First-principles data

At the r²SCAN level, Cu2KH3S2O10 (C2/m) shows a bulk modulus divided by modulus of rigidity of 1.74, a longitudinal sound velocity of 5.31 km/s, a v_t of 3.03 km/s, an average sound velocity of 3.37 km/s, a θ_D of 457 K and a minimum lattice thermal conductivity κ_min of 1.3 W/mK.
At the r²SCAN+rVV10 level, C9H13EuN4O9 (P-1) shows a bulk modulus divided by modulus of rigidity of 1.89, a longitudinal sound velocity of 4.79 km/s, a v_t of 2.67 km/s, an average sound velocity of 2.97 km/s, a θ_D of 428 K and a minimum lattice thermal conductivity κ_min of 1.3 W/mK.
According to r²SCAN, Al2Zn9Y3 (Immm) (remark: metallic, and in good metals electrons carry most of the heat) has a bulk modulus divided by modulus of rigidity of 1.60, a longitudinal sound velocity of 5.05 km/s, a v_t of 2.95 km/s, an average sound velocity of 3.27 km/s, a θ_D of 374 K and a minimum lattice thermal conductivity κ_min of 0.90 W/mK.
At the r²SCAN+U level, diuranium oxide phosphate (Cmce) shows a bulk modulus divided by modulus of rigidity of 3.65, a longitudinal sound velocity of 5.74 km/s, a v_t of 2.57 km/s, an average sound velocity of 2.90 km/s, a θ_D of 344 K and a minimum lattice thermal conductivity κ_min of 0.96 W/mK.
According to r²SCAN, Zn4RhSc (F-43m) has a bulk modulus divided by modulus of rigidity of 1.56, a longitudinal sound velocity of 5.59 km/s, a v_t of 3.28 km/s, an average sound velocity of 3.64 km/s, a θ_D of 446 K and a minimum lattice thermal conductivity κ_min of 1.1 W/mK.
At the r²SCAN+rVV10 level, ZrHfCa2Sb4 (P2/m) (remark: metallic, and in good metals electrons carry most of the heat) shows a bulk modulus divided by modulus of rigidity of 1.72, a longitudinal sound velocity of 4.17 km/s, a v_t of 2.39 km/s, an average sound velocity of 2.65 km/s, a θ_D of 261 K and a minimum lattice thermal conductivity κ_min of 0.54 W/mK.
At the r²SCAN level, CoZr2 (I4/mcm) (remark: metallic, and in good metals electrons carry most of the heat) shows a bulk modulus divided by modulus of rigidity of 3.84, a longitudinal sound velocity of 4.51 km/s, a v_t of 1.98 km/s, an average sound velocity of 2.24 km/s, a θ_D of 251 K and a minimum lattice thermal conductivity κ_min of 0.67 W/mK. When it is measured, the transverse speed of sound is 1.736 km/s (tetragonal CuAl2-type, 300 K, ultrasonic sound velocity) and the Debye temperature is 260 K (polycrystal, calorimetric, T^3 term of low-temperature specific heat at 9 T).
At the r²SCAN level, Co2YLaSi4 (Pm) (remark: metallic, and in good metals electrons carry most of the heat) shows a bulk modulus divided by modulus of rigidity of 1.69, a longitudinal sound velocity of 6.27 km/s, a v_t of 3.61 km/s, an average sound velocity of 4.00 km/s, a θ_D of 463 K and a minimum lattice thermal conductivity κ_min of 1.1 W/mK.
At the r²SCAN level, FeGdSi (P4/nmm) (remark: metallic, and in good metals electrons carry most of the heat) shows a bulk modulus divided by modulus of rigidity of 1.61, a longitudinal sound velocity of 4.59 km/s, a v_t of 2.68 km/s, an average sound velocity of 2.97 km/s, a θ_D of 334 K and a minimum lattice thermal conductivity κ_min of 0.79 W/mK.
At the r²SCAN level, Sn6Nb6Zr (P6/mmm) (remark: metallic, and in good metals electrons carry most of the heat) shows a bulk modulus divided by modulus of rigidity of 1.47, a longitudinal sound velocity of 5.24 km/s, a v_t of 3.13 km/s, an average sound velocity of 3.46 km/s, a θ_D of 374 K and a minimum lattice thermal conductivity κ_min of 0.84 W/mK.
At the r²SCAN level, Ca2AgIn (Pmma) (remark: metallic, and in good metals electrons carry most of the heat) shows a bulk modulus divided by modulus of rigidity of 3.38, a longitudinal sound velocity of 3.40 km/s, a v_t of 1.57 km/s, an average sound velocity of 1.76 km/s, a θ_D of 176 K and a minimum lattice thermal conductivity κ_min of 0.41 W/mK.
At the r²SCAN level, Pt12TaSc3 (P4/mmm) (remark: metallic, and in good metals electrons carry most of the heat) shows a bulk modulus divided by modulus of rigidity of 2.23, a longitudinal sound velocity of 4.60 km/s, a v_t of 2.44 km/s, an average sound velocity of 2.72 km/s, a θ_D of 324 K and a minimum lattice thermal conductivity κ_min of 0.84 W/mK.
According to r²SCAN+rVV10, rocksalt lead polonide has a bulk modulus divided by modulus of rigidity of 1.67, a longitudinal sound velocity of 2.82 km/s, a v_t of 1.62 km/s, an average sound velocity of 1.80 km/s, a θ_D of 162 K and a minimum lattice thermal conductivity κ_min of 0.31 W/mK.
At the r²SCAN level, ZnAuAg2 (I4/mmm) (remark: metallic, and in good metals electrons carry most of the heat) shows a bulk modulus divided by modulus of rigidity of 4.90, a longitudinal sound velocity of 3.48 km/s, a v_t of 1.39 km/s, an average sound velocity of 1.58 km/s, a θ_D of 185 K and a minimum lattice thermal conductivity κ_min of 0.54 W/mK.
At the r²SCAN level, WC-type MoN (P-6m2) (remark: metallic, and in good metals electrons carry most of the heat) shows a bulk modulus divided by modulus of rigidity of 2.06, a longitudinal sound velocity of 8.21 km/s, a v_t of 4.46 km/s, an average sound velocity of 4.97 km/s, a θ_D of 686 K and a minimum lattice thermal conductivity κ_min of 2.0 W/mK.
According to r²SCAN+U, ReCrO4 (C2/m) has a bulk modulus divided by modulus of rigidity of 2.07, a longitudinal sound velocity of 7.07 km/s, a v_t of 3.83 km/s, an average sound velocity of 4.28 km/s, a θ_D of 586 K and a minimum lattice thermal conductivity κ_min of 1.7 W/mK.